As measured, MoP (P-6m2) has a highest zone-centre phonon of 409 cm⁻¹ (single crystal, Raman at room temperature). We ran MACE-MPA-0 (machine-learned potential) on WC-type molybdenum monophosphide (remark: without LO-TO splitting) and found that its highest zone-center phonon is 229 cm⁻¹.